DFT results

compound  space group  expt.  functional  remark  result
Cs2NaAu3F12  R-3, #148  -  r2SCAN  -  energy above hull 0.0 meV/atom; cohesive energy 3.24 eV/atom; density 5.68 g/cm³; formation energy with spin-orbit coupling -1.968 eV/atom
Ba3Zn4  Cmcm, #63  -  r2SCAN  -  plasma frequency 2.40 eV; rms Fermi velocity 3.15 ×10⁵ m/s; resistivity times mean free path 28.4 ×10⁻¹⁶ Ω m²; lowest plasma frequency 2.15 eV; highest plasma frequency 2.81 eV; resistivity times mean free path along best axis 22.0 ×10⁻¹⁶ Ω m²
RhPtBi2  P-3m1, #164  -  r2SCAN  -  energy of formation -0.23 eV per atom
ZrVO4  Cmmm, #65  -  r2SCAN+U shifted to the HSE06 gap  -  onset of direct absorption at 1 per μm 3.72 eV; calculated onset above band gap 1.16 eV; onset of direct absorption at 10 per μm 4.11 eV; direct absorption at 589 nm 0.00 per μm; efficiency of an ideal solar cell 0.5 μm thick by direct absorption 2.6 %
MgZr2Au3  P4/mmm, #123  -  r2SCAN  -  net moment 0.00 μB per atom
C28H24N6  P-1, #2  -  r2SCAN+rVV10  -  distance to the next valence band 0.00 eV
Pd5Cu3  Fmmm, #69  -  r2SCAN  -  colour CIELAB (L*) 84; colour CIELAB (a*) 0.00; colour CIELAB (b*) 5; colour CIELAB (C*) 5
Sc3Ge7  Cmmm, #65  -  r2SCAN  metallic, and in good metals electrons carry most of the heat  electronic thermal conductivity by Wiedemann Franz at 300 K 25 W/(m K); bulk over shear modulus 1.89; longitudinal sound speed 4.99 km/s; transverse sound speed 2.78 km/s; mean sound speed 3.09 km/s; Debye temperature 351 K; minimum lattice thermal conductivity 0.85 W/(m K)
Rb2NbI6  C2/m, #12  -  HSE06  -  sizes of the largest moments within atomic spheres (Nb) 0.78 μB
Ba2MnReO6  Fm-3m, #225  saturation moment per atom 0.391 μB  r2SCAN+U  -  magnetisation 0.34 T; spin polarisation at Fermi level -100 %
MnPtAu2  I4/mmm, #139  -  r2SCAN  -  plasma frequency 4.70 eV; rms Fermi velocity 6.35 ×10⁵ m/s; resistivity times mean free path 15.1 ×10⁻¹⁶ Ω m²; lowest plasma frequency 4.44 eV; highest plasma frequency 4.83 eV; resistivity times mean free path along best axis 14.8 ×10⁻¹⁶ Ω m²
BaInSb  Cm, #8  -  r2SCAN+rVV10  -  distance to the next valence band 0.12 eV
LaMnCoC2  I-4m2, #119  -  r2SCAN  -  states at the Fermi level per eV per atom of its element (La 5d) 0.35; states at the Fermi level per eV per atom of its element (La 4f) 0.064; states at the Fermi level per eV per atom of its element (Mn 3d) 0.48; states at the Fermi level per eV per atom of its element (Co 3d) 0.58; states at the Fermi level per eV per atom of its element (C 2p) 0.13
Fe3(PO4)2·4H2O  P21/c  -  r2SCAN+U  -  net moment 0.00 μB per atom
CaCu3V4O12  R-3, #148  -  r2SCAN+U  -  quadrupole coupling size (Cu) 39.3 MHz; highest NQR line (Cu) 19.7 MHz
Sc9Ga3O2  P-3m1, #164  -  r2SCAN  -  electrons per atom (filled shells, Sc 3d) 1.8; band centre from the Fermi level (filled shells, Sc 3d) -1.74 eV; electrons per atom (filled shells, Ga 4s) 1.2; band centre from the Fermi level (filled shells, Ga 4s) -6.67 eV; electrons per atom (filled shells, Ga 4p) 2.9; band centre from the Fermi level (filled shells, Ga 4p) -2.16 eV